DFT results

Experimentally, SiAs2 (Pbam) has a formation enthalpy of -11.1 kJ/mol (298 K, direct synthesis drop calorimetry). RPBE gives pyrite-type silicon diarsenide (Pa-3) an E_form of 0.12 eV/atom.